Calculated properties

| crystal | space group | case | method | remark | highest Γ-point phonon frequency [1/cm] | measured |
|---|---|---|---|---|---|---|
| ordered Ga0.5Al0.5P | R3m | at the lattice parameters of GaAlAs2 | MACE-MPA-0 (machine-learned potential) | without LO-TO splitting | 350 | - |
| InC | P63mc | on the lattice of InN | LDA | without LO-TO splitting | 613 | - |
| BiSbO4 | Cmmm | pressurized to 8 GPa | SevenNet-l3i5+D3(BJ) (machine-learned potential) | without LO-TO splitting | 730 | BiSbO4 (C2/c) at ambient pressure: highest zone-centre phonon = 783 cm⁻¹ (powder, Raman) |
| ordered Cd0.5Zn0.5Se | P-4m2 | - | LDA | without LO-TO splitting | 220 | - |
| β-MoGe2 | - | biaxial ε∥ = -0.5%, (001) plane | PET-MAD-S 1.6 (machine-learned potential) | without LO-TO splitting | 252 | - |
| β-NiH | - | - | r²SCAN | without LO-TO splitting | 549 | - |
| TaAlN | P4/nmm | - | PET-OMAD-S (machine-learned potential) | without LO-TO splitting | 664 | - |
| lutetium bismuth aluminum oxide LuBiAl2O6 | P4/mmm | pressurized to 7.5 GPa | MACE-MPA-0+D3(BJ) (machine-learned potential) | without LO-TO splitting | 836 | - |
| ordered GeS0.5Se0.5 | Pmmn | - | PBEsol | without LO-TO splitting | 209 | - |
| In3GaN3As | P3m1 | biaxial ε∥ = +1%, (11-20) plane | PBEsol | without LO-TO splitting | 539 | - |
| rock-salt AlAs | - | - | PBEsol | without LO-TO splitting | 195 | AlAs (zinc blende, F-43m): highest zone-centre phonon = 363 cm⁻¹ (Raman) |
| aluminum antimonide AlSb | - | - | SCAN | without LO-TO splitting | 320 | highest zone-centre phonon = 319 cm⁻¹ (infrared reststrahlen reflectivity) |
| C11b NbSi2 | I4/mmm | +1% biaxial strain in the (001) plane, other dimensions held | PET-OMat-S (machine-learned potential) | without LO-TO splitting | 325 | - |
| tin selenide SnSe | - | sheet, +1.2% equibiaxial in-plane strain | LDA | without LO-TO splitting | 203 | - |
| PbSnSSe | R3m | - | PET-OMAD-S (machine-learned potential) | without LO-TO splitting | 183 | - |
| Sn3SSe2 | Immm | - | LDA | without LO-TO splitting | 175 | - |